Simulation summary

Experimentally, LaCu2In (Fm-3m) has a volume of 20.04 Å³/atom (diffraction). With PET-OMat-S (machine-learned potential), we obtain for Heusler LaCu2In a mean atomic volume of 20 Å³ per atom. With MACE-MPA-0 (machine-learned potential), we obtain for SnSi4C5 (R3m) a mean atomic volume of 12 Å³ per atom. With EAM (force field), we obtain for Ni2Mo (P6_3/mmc) a mean atomic volume of 13 Å³ per atom. Calculations on ordered SrTi0.5Hf0.5O3 (P4/mmm) with PBE yield a mean atomic volume of 13 Å³ per atom. Calculations on Sr2TiSnO6 (P4/mmm) (at 2 GPa) with rigid-ion Morse (force field) yield a mean atomic volume of 13 Å³ per atom. With PET-OMAD-S (machine-learned potential), we obtain for ordered CsCl0.8I0.2 (P4/mmm) a mean atomic volume of 42 Å³ per atom. In experiments on LaH2 (Fm-3m), the volume is 15.09 Å³/atom (diffraction). With r2SCAN, we obtain for fluorite-type lanthanum dihydride (Fm-3m) a mean atomic volume of 15 Å³ per atom. Calculations on ordered TaMoSe0.5Te3.5 (Pm) with r2SCAN+rVV10 yield a mean atomic volume of 26 Å³ per atom. Measurements on unstrained Ta3Au (Pm-3n) find a volume of 17.78 Å³/atom (diffraction). Calculations on A15 Ta3Au (Pm-3n) (+1.5% biaxial strain in the (110) plane) with PBEsol yield a mean atomic volume of 18 Å³ per atom. When Ru (P63/mmc) is measured, the volume is 13.57 Å³/atom (diffraction). With LDA, we obtain for body-centered cubic ruthenium a mean atomic volume of 13 Å³ per atom. Calculations on Pb2ZrTiO6 (P4mm) with r2SCAN yield a mean atomic volume of 14 Å³ per atom. Calculations on Cr4Pt2B (Fd-3m) with PBE yield a mean atomic volume of 13 Å³ per atom.